Compound; Symmetry; Case; Theory; Remark; Result; lab value
Sn2GeSi; P-4m2, #115; -; LDA; -; elastic Debye temperature θ_D 308.1 K; -
indium antimonide (InSb); P63/mmc, #194; -; PET-OMat-S (machine-learned potential); -; volume per atom 29.6 A^3/atom; InSb (F-43m): volume 34.12 Å³/atom (diffraction)
cubic indium nitride; -; -; LAK; -; volume per atom 16.2 A^3/atom; InN (P63mc): volume 15.39 Å³/atom (diffraction)
Pt3P; I-4, #82; -; PBE; -; calculated VBM–CBM gap 0.00 eV; -
NaAgSe; Pmmm, #47; at 15 gigapascals; PBEsol+D3(BJ); -; near-Fermi-level density of states (DOS, window half-width ≈ 0.2 eV) 0.269 states/eV per atom; -
Cs4WSeO6; P3, #143; -; PBE; doubtful; conduction-band effective mass 7.73 m_0; -
AlGaP2; P3m1, #156; -; PBEsol; -; m_h* (harmonic average over directions) 0.322 m_0; -
beta-iron monoboride; Pnma, #62; -; PBE; -; volume per atom 7.9 A^3/atom; volume 8.23 Å³/atom (300 K, diffraction)
VNbO4; P-4m2, #115; at 6 gigapascals; PBEsol; -; "near-Fermi-level density of states (DOS, window half-width ≈ 0.2 eV) 0.348 states/eV per atom; spin polarization near the Fermi level 83.86 %; largest local spin magnetic moment μ_spin 1.659 μ_B"; -
Ga2Al4PAs5; P3m1; +3.6% shear strain between [0001] and [1-100]; PBE+D3(BJ); -; calculated smallest direct gap 1.043 eV; -
aluminum antimonide (AlSb); F-43m, #216; -; GW (G₀W₀@PBE); -; calculated VBM–CBM gap 1.76 eV; band gap 1.6 eV (zincblende, 0 K)
In3GaAlN5; R3m, #160; -; GFN1-xTB (tight binding); without LO-TO splitting; top zone-centre optical mode 521 1/cm; -
In2PAs; P-4m2, #115; -1% axial strain in the [001] direction; LDA; -; "E_strain 0.411 meV/atom; uniaxial tensile stress (negative in compression) -0.505 GPa"; -
MoVP2I2; P-6m2, #187; at 1 gigapascals; PBEsol; doubtful; magnetization M 0.03 μ_B/atom; -
CsMnPtF5; Imma, #74; -; PBE+U; -; "a 6.890 Å; b 7.798 Å; c 10.88 Å"; -
LiBaBi; P-62m; -; PBE; -; wavenumber of the lowest-lying optical phonon at the Brillouin zone centre (negative if imaginary) 41.17 1/cm; -
BaSrZr2O6; Imm2; -; r2SCAN; -; longest Sr–X distance (X = first-shell neighbor) 2.679 Å; -
BaSrHfZrO6; P42/mmc, #131; -; HSE06; -; calculated VBM–CBM gap 5.01 eV; -
PbSi5Ge6; C2, #5; -; PBE; -; m_h* (harmonic average over directions) 0.103 m_0; -
rutile tin dioxide; P42/mnm, #136; -; HSEsol; -; calculated VBM–CBM gap 2.27 eV; band gap 3.54 eV
HfTi3O8; C2/m; +2% biaxial strain in the (100) plane, other dimensions held; GFN1-xTB (tight binding); -; "m_h* (harmonic average over directions) 0.811 m_0; E_strain 7.643 meV/atom; average in-plane stress (tensile positive) 6.076 GPa"; -
HfNbC2; P4/mmm, #123; -; MACE-MPA-0 (machine-learned potential); -; ΔE relative to the R-3m configuration 12.37 meV/atom; -
YPtSb; F-43m; -1% biaxial strain in the (001) plane; PET-OMat-S (machine-learned potential); -; volume per atom 23.9 A^3/atom; unstrained YPtSb (F-43m): volume 23.05 Å³/atom (diffraction)
LaAu2Si2; I4/mmm; -; PBE; -; enthalpy of formation -0.67 eV per atom; -